DFT results

According to r2SCAN0, NaLaSeS (C2/m) has a calculated bandgap of 4.0 eV.
According to DFT-LDA, SrCdSn2O6 (R3) has an electron effective mass of 0.22 m_0.
At the HSE level, YHOSe (P2_1/m) (biaxially strained by -1.5% in the (001) plane) shows a calculated bandgap of 3.0 eV.
According to HISS, Pd5Hg (C2/m) has a volume of 16 Å³/atom.
At the PET-MAD-S 1.6 (machine-learned potential) level, Li2GeSe3 (Imm2) shows a volume of 24 Å³/atom.
According to r2SCAN+SOC, Ba2Cu3 (R-3m) has a DOS near EF (about ±0.2 eV) of 0.503 states/eV per atom.
Measurements on HfSe2 (P-3m1) find a smallest direct gap of 2.02 eV (1T, reflectivity). According to HSE06+D3(BJ), 1T-HfSe2 has a calculated direct band gap of 2.253 eV.
According to GGA-PBEsol, NaYIn2Cl6 (R3) has a calculated direct band gap of 3.565 eV.